Computed values

YSc6InN8 (C2/m) | DFT (PBE) | lattice constant a: 10.29 Å | lattice constant b: 4.610 Å | lattice constant c: 9.159 Å | density: 4.998 g/cm³ | mean distance to the nearest neighbour: 2.254 Å | β of the conventional cell: 116.4 °
Cr3KO8 (C2/m, No. 12) | DFT (PBEsol) | lattice constant a: 8.611 Å | lattice constant b: 5.419 Å | lattice constant c: 7.619 Å | density: 3.026 g/cm³ | mean distance to the nearest neighbour: 1.760 Å | β of the conventional cell: 94.21 °; vs experiment: a = 8.572, b = 5.463, c = 7.623 Å (X-ray powder diffraction, on the paper's own axes)